ZnSnN<sub>2</sub> [#166], using the ZnGeN<sub>2</sub> cell parameters; PBEsol; bulk modulus: 368 GPa
monoclinic Li₂ScTaTe₄ [P2/m]; PET-OMAD-S (machine-learned potential); bulk modulus: 44 GPa
ScN [Fm-3m]; PBE; bulk modulus: 199 GPa; vs experimental value: bulk modulus = 221 GPa (powder, synchrotron XRD in a diamond anvil cell to 53.9 GPa)
ScInO3 [R3c]; r²SCAN; bulk modulus: 182 GPa
Co<sub>3</sub>NiCu<sub>4</sub> [#5]; EAM (force field); bulk modulus: 141 GPa
K<sub>3</sub>Mo<sub>2</sub>OBr<sub>10</sub> [#139]; MACE-MPA-0 (machine-learned potential); bulk modulus: 12 GPa
rock salt CdTe [#225]; PBE; bulk modulus: 47 GPa; vs experimental value: bulk modulus = 68.7 GPa (6-coordinate, high-pressure phase)
Ni<sub>3</sub>Si [#221]; PBEsol; bulk modulus: 241 GPa
NaCl; PBE; bulk modulus: 24 GPa; vs experimental value: bulk modulus = 25.1 GPa
In<sub>2</sub>Ga<sub>2</sub>AlSb<sub>5</sub> [#20]; PET-OMAD-S (machine-learned potential); bulk modulus: 44 GPa
TaNb<sub>3</sub>As<sub>2</sub>Bi<sub>2</sub> [#8]; PET-OMat-S (machine-learned potential); bulk modulus: 131 GPa
GaAlB2N4 [P3m1]; PBEsol; bulk modulus: 249 GPa
RuCoIrSi<sub>6</sub> [#44]; PET-OMat-S (machine-learned potential); bulk modulus: 168 GPa
CuZnSn<sub>2</sub>O<sub>6</sub> [#146]; MACE-MPA-0 (machine-learned potential); bulk modulus: 170 GPa
InGa<sub>2</sub>N<sub>3</sub> [#156]; PBEsol; bulk modulus: 163 GPa
LuNiFeO4 [R3m]; PET-OMat-S (machine-learned potential); bulk modulus: 151 GPa
SrSnSe<sub>2</sub> [#227]; PET-MAD-S 1.6 (machine-learned potential); bulk modulus: 48 GPa
V<sub>3</sub>CN<sub>2</sub> [#12]; GFN1-xTB (tight binding); bulk modulus: 189 GPa
WN [P63/mmc]; PBEsol; bulk modulus: 410 GPa; vs experimental value: WN (P-6m2): bulk modulus = 342 GPa (powder, hydrostatic volume compression)
CaScBiTe<sub>2</sub>Se<sub>2</sub> [#10]; PET-OMat-S (machine-learned potential); bulk modulus: 35 GPa
Co<sub>2</sub>PtPd [#47]; MACE-MPA-0 (machine-learned potential); bulk modulus: 198 GPa
Sb4TeSe [P-3m1]; SevenNet-0 (machine-learned potential); bulk modulus: 35 GPa
Al2AsSb [P3m1]; PBE; bulk modulus: 56 GPa
SrTaO<sub>3</sub> [#221], using the BaTaO<sub>3</sub> cell parameters; optB88-vdW; bulk modulus: 152 GPa